kesterite Cu2CdGeS4 (I-4) / DFT (r2SCAN) (remark: without LO-TO splitting) / highest zone-center phonon: 353 cm⁻¹; vs expt.: Cu2CdGeS4 (Pmn21): highest zone-centre phonon 388 cm⁻¹ (powder, 295 K, micro-Raman)
Ti4ZrN4 (I4/m), -1.5% biaxial strain in the (001) plane / MACE-MPA-0 (machine-learned potential) (remark: without LO-TO splitting) / highest zone-center phonon: 578 cm⁻¹
rhombohedral BaSb2Te4 (R-3m) / DFT-LDA (remark: without LO-TO splitting) / highest zone-center phonon: 173 cm⁻¹
rhombohedral barium ruthenium fluoride BaRuF6 (R-3m) / DFT (PBEsol) (remark: without LO-TO splitting) / highest zone-center phonon: 603 cm⁻¹
orthorhombic Hf3CN2 (Immm) / DFT (PBEsol) (remark: without LO-TO splitting) / highest zone-center phonon: 617 cm⁻¹
triclinic BaBTe3 (P1) / DFT (r2SCAN) (remark: without LO-TO splitting) / highest zone-center phonon: 712 cm⁻¹
HgAl2Se2 (R-3m) / DFT (PBEsol) (remark: doubtful: it relaxed to a cell whose proportions differ from the given one's by over 8%; without LO-TO splitting) / highest zone-center phonon: 455 cm⁻¹
cubic intermetallic Ag3Ga (Pm-3m) / DFT (r2SCAN) (remark: without LO-TO splitting) / highest zone-center phonon: 160 cm⁻¹